Simulation summary

- bcc tin [Im$\bar{3}$m, no. 229]: PET-OMAD-S (machine-learned potential) energy relative to the P63/mmc structure -4.26 meV/atom
- silver iron aluminum oxide AgFe$_2$Al$_3$O$_8$ [R3m, no. 160]: PBE+U net magnetic moment 0.00 μB per atom
- FeCoGeSi [P21]: PET-OMat-S (machine-learned potential) shear modulus (Hill average) 93.75 GPa, Young's modulus (Hill average) 238.9 GPa, Poisson's ratio (Hill average) 0.274, longitudinal speed of sound in a polycrystal 6.285 km/s, transverse speed of sound in a polycrystal 3.506 km/s, elastic Debye temperature 511.5 K
- LiBaPrTeO$_6$ [F$\bar{4}$3m, no. 216]: HSE03 theoretical band gap 0.00 eV
- ordered W$_{0.5}$Mo$_{0.5}$Al$_5$ [P312, no. 149], at 4 GPa: r2SCAN meta-GGA lattice constant a 4.819 Å, lattice constant c 8.757 Å, density 5.183 g/cm³, mean distance to the nearest neighbour 2.712 Å, shortest distance from W to its first shell of neighbours 2.712 Å, longest distance from W to its first shell of neighbours 2.782 Å
- lead zinc telluride PbZnTe$_2$ [P3m1, no. 156]: SevenNet-0 (machine-learned potential) (remark: doubtful: it includes the strain energy of another functional's geometry) formation energy -0.34 eV per atom
- chalcopyrite magnesium silicon nitride: DFT (PBE) volume 10.8 Å³ per atom
- GaAlAsSb [P3m1, no. 156], +0.5% uniaxial strain along [1-100]: DFT (PBE) mean transverse strain -0.152 %
- palladium nickel germanide PdNiGe$_2$ [Pmn2$_1$, no. 31], +2.4% uniaxial strain along [010], other dimensions held: DFT (PBEsol) mean distance to the nearest neighbour 2.420 Å, shortest distance from Ge to its first shell of neighbours 2.416 Å, longest distance from Ge to its first shell of neighbours 2.933 Å
- nickel molybdenum silicide Ni$_6$MoSi$_6$ [P6/mmm, no. 191], -1.2% biaxial strain in the (0001) plane: DFT (PBE) lattice constant a 4.819 Å, lattice constant c 7.572 Å, density 6.725 g/cm³, mean distance to the nearest neighbour 2.378 Å, shortest distance from Ni to its first shell of neighbours 2.345 Å, longest distance from Ni to its first shell of neighbours 2.500 Å
- perovskite lanthanum vanadite [Pnma, no. 62]: DFT (PBEsol) net magnetic moment 0.40 μB per atom
- hexagonal lanthanum oxysulfide [P$\bar{3}$m1, no. 164], -1.2% biaxial strain in the (11-20) plane: DFT (PBEsol) (remark: without LO-TO splitting) highest zone-center phonon frequency 412 cm⁻¹
- potassium niobium sulfide KNbS$_2$ [P6$_3$/mmc, no. 194]: PW91 volume 20.5 Å³ per atom [expt.: volume 19.65 Å³/atom (diffraction)]
- CuCoAl$_2$ intermetallic [I4/mmm, no. 139]: revPBE volume 12.7 Å³ per atom
- hafnium zirconium vanadium selenide HfZrVSe$_6$, sheet: DFT (PBE) density of states within about 0.2 eV of the Fermi level 0.537 states/eV per atom, spin polarisation near the Fermi level 84.38 %, largest spin moment on one atom 1.255 μB
- HfSiCSn [Pmm2, no. 25]: DFT (PBE) volume 18.5 Å³ per atom
- ordered Ge$_{0.75}$Si$_{1.25}$C [Pm, no. 6], -0.8% biaxial strain in the (100) plane: r2SCAN meta-GGA lattice constant a 4.904 Å, lattice constant b 2.977 Å, lattice constant c 11.09 Å, density 4.172 g/cm³, mean distance to the nearest neighbour 1.926 Å, shortest distance from Si to its first shell of neighbours 1.834 Å
- Ba2TiPbO6 [Amm2]: HSEsol theoretical smallest direct gap 2.323 eV
- ordered Hf$_{0.25}$Zr$_{0.75}$O$_2$ [Pmm2, no. 25], +0.8% biaxial strain in the (100) plane: DFT (PBE) longest distance from Hf to its first shell of neighbours 2.076 Å, strain normal to the (100) plane -0.629 %
- SnPt$_2$S$_2$Te$_3$Se, sheet: r2SCAN meta-GGA lattice constant a 6.597 Å, lattice constant b 6.606 Å, mean distance to the nearest neighbour 2.529 Å, height between the outermost atoms 3.219 Å, shortest distance from S to its first shell of neighbours 2.401 Å, longest distance from S to its first shell of neighbours 2.586 Å
- ordered Si$_{0.5}$Ge$_{0.5}$ [Imm2, no. 44]: r²SCAN+rVV10 bulk modulus 87 GPa
- MnFe$_2$Ni$_9$ intermetallic [P$\bar{3}$m1, no. 164], +4.5% biaxial strain in the (0001) plane: DFT (PBE) density of states within about 0.4 eV of the Fermi level 0.878 states/eV per atom, spin polarisation near the Fermi level -48.15 %, largest spin moment on one atom 3.462 μB, energy relative to the unstrained cell 47.80 meV/atom, mean in-plane stress, positive in tension 13.69 GPa
- ordered Mg$_{0.5}$Zn$_{0.5}$O [P3m1, no. 156], P3m1 order with 38% unlike pairs: DFT (PBE) formation energy -2.05 eV per atom
- ordered Cd$_{0.2}$Mg$_{0.8}$O [I$\bar{4}$m2, no. 119]: DFT (PBEsol) (remark: doubtful) hole mass (harmonic mean over directions) 1.438 m_e